Simulation summary

ilmenite NaNbO3 was studied in HSE, where its calculated least direct gap equals 5.67 eV. When NaNbO3 (Pbcm) is measured, the smallest direct gap is 4.45 eV (295 K, spectroscopic ellipsometry). Within HSEsol, CaTiTeO6 (P312, trigonal) is found to have a calculated least direct gap of 4.75 eV, a calculated band gap with spin-orbit coupling of 4.43 eV and a density of 4.60 g/cm³. MnTe8S6O29(SO3) (P1, triclinic) was studied in HSE, where its calculated least direct gap equals 2.04 eV. Within HSE06+D3, chalcopyrite AgGaSe2 is found to have a calculated least direct gap of 1.52 eV, a calculated band gap with spin-orbit coupling of 1.46 eV, a density of 5.81 g/cm³ and an energy above competing phases of -33 meV/atom. Experimentally, AgGaSe2 (I-42d) has a band gap of 1.83 eV, a band gap of 1.83 eV (direct) and a density of 5.84 g/cm³ (chalcopyrite, X-ray).